Sr2ZrSnSi2O10 (space group P-1), (110) facet, against: GaN by HSE06, as a correction to r²SCAN => depth of the HSE06 conduction band minimum below the vacuum level 1.77 eV
Zr3Pb2C2 (space group R-3m) by r²SCAN+rVV10 => net spin moment 0.00 Bohr magnetons per atom
BiO2 (space group C2/c) by r²SCAN => cell volume per atom 14.3 Å^3/atom; vs expt.: BiO2 (P21/m): volume = 23.80 Å³/atom (298 K, diffraction)
Ca6IrGa2 (space group P-62m), (21-30) facet by r²SCAN => surface energy per unit area 0.68 J/m^2
α-Y2Si2O7 (space group P-1) by PBE0 => theoretical smallest direct band-gap energy E_g,dir 7.45 eV, theoretical electronic band gap E_g with SOC included 7.31 eV, theoretical density 4.37 g cm⁻³, energy relative to competing phases 21 meV per atom; vs expt.: density = 4.18 g/cm³ (α, theoretical (X-ray) density)
Ca7Bi2S10 (space group P-1) by r²SCAN => theoretical E_g 2.10 eV
Zr3Ru4Bi (space group Im-3m), (110) surface by RPBE => N adsorption energy (RPBE) -0.96 eV
Cu5Sn4 (space group P1) by r²SCAN => bulk elastic modulus 94 GPa
ZnGa4GeSi3O15 (space group P21/m) by HSE06 => theoretical E_g 4.23 eV
Y23Ir20 (space group P-3m1) by r²SCAN => area-weighted mean surface energy from the Wulff construction 0.89 J/m^2, fraction of the Wulff shape covered by the predominant {hkl} family 60 %, flatness of the minimum-surface-energy crystal shape 2.68, elongation of the equilibrium crystal shape 1, sphericity Ψ of the equilibrium particle shape 0.75, 5 nm particle formation energy -0.659 eV per atom
LiBa2Mg2Al5N8 (space group P-1) by HSE06 => theoretical smallest direct band-gap energy E_g,dir 3.75 eV, theoretical electronic band gap E_g with SOC included 3.60 eV, energy relative to competing phases 12 meV per atom
KTmZrSe4 (space group P21/c) by r²SCAN+rVV10 => G-modulus 30 GPa, Young's modulus E 75 GPa
Ti4Nb4Pt9 (space group I4mm) by PBEsol => theoretical E_g 0.00 eV
BaNb2O6 (space group P-3) by HSE06 => theoretical E_g 5.35 eV; vs expt.: BaNb2O6 (C2221): band gap = 3.84 eV (powder, diffuse reflectance)
KPbBiTeO6 (space group R3) by r²SCAN => theoretical density 6.96 g cm⁻³, energy relative to competing phases 46 meV per atom, cohesive energy 3.86 eV per atom
MnSn2O5 (space group P-1) by HSE06 => theoretical E_g 1.81 eV